DFT results

## Ni2AuPb (Fm-3m), on the lattice of Ni2AuSn
PW91 results
calculated E_g: 0.00 eV

## Al2GaN3 (Pmmn, No. 59)
DFT (PBEsol) results
crystal density: 5.294 g/cm³
mean nearest-neighbour distance: 2.033 angstrom
unit cell dimension a: 2.904 angstrom
length of lattice vector b: 4.102 angstrom
unit cell dimension c: 8.728 angstrom
mean Ga-site bond distance (CN = 6): 2.086 angstrom

## TiPbCl3I3, two-dimensional structure, in-plane ε_xx = ε_yy = -0.8%
HSEsol results
calculated E_g: 2.21 eV

## Na2CdPb (F-43m)
DFT (PBE) results
unit cell dimension a: 7.506 angstrom
crystal density: 5.742 g/cm³
mean nearest-neighbour distance: 3.250 angstrom
measured: a = 7.39 Å (diffraction)

## Cd2SSe (Cm, No. 8), (100) plane strained biaxially by -1%
DFT (PBE) results
unit cell dimension a: 15.95 angstrom
length of lattice vector b: 4.237 angstrom
unit cell dimension c: 10.09 angstrom
crystal density: 5.080 g/cm³
mean nearest-neighbour distance: 2.586 angstrom
minimum distance from Se to its nearest neighbors: 2.641 angstrom

## InPb2SbO6 (P4/mmm, No. 123), lattice fixed to that of Pb2GaSbO6
DFT (r2SCAN) results
calculated E_g: 1.33 eV

## VTaS5 (Pm, No. 6), at 1.5 GPa
DFT (PBE) results
electronic DOS in a window of about ±0.2 eV centered on the Fermi energy: 0.437 states/eV per atom

## PtPbBr6 (R-3m, No. 166)
DFT (PBE) results
V/N: 42.0 Å3/atom

## TaTi7SiC3 (Cm, No. 8), sheared by +4.5% between the [001] and [010] axes
PET-OMAD-S (machine-learned potential) results
strain energy per atom: 0.719 meV per atom
shear stress τ: 0.478 GPa

## TiSnS3Se (P3m1), +2.4% biaxial strain in the (0001) plane, other dimensions held
DFT-LDA results
strain energy per atom: 12.22 meV per atom
⟨σ_∥⟩ (tension positive): 3.747 GPa

## SnZn3O4 (Cm)
HSE06@PBE results
calculated E_g: 1.51 eV

## Zn3Cd2S4Se (R3m, No. 160), at 1 GPa
hybrid DFT (HSE06) results
calculated E_g: 2.39 eV

## SnGeO3 (Cm, No. 8)
DFT (PBE) results
mean first-shell distance at the Sn site: 2.481 angstrom

## AlInSc3N5 (I4mm, No. 107), (110) plane strained biaxially by +1%
PET-MAD-S 1.6+D3(BJ) (machine-learned potential) results
strain energy per atom: 2.733 meV per atom
⟨σ_∥⟩ (tension positive): 3.900 GPa

## Ni2Pt2GeSi3 (Pm, No. 6), (010) plane strained biaxially by -2%
DFT (PBE) results
distance from silicon to the furthest atom in its first coordination sphere: 2.729 angstrom
ε_⊥ (normal to the (010) plane): 2.355 %

## Ga2AlN3 (I-4m2)
CHGNet 0.3.0 (machine-learned potential) results
V/N: 11.3 Å3/atom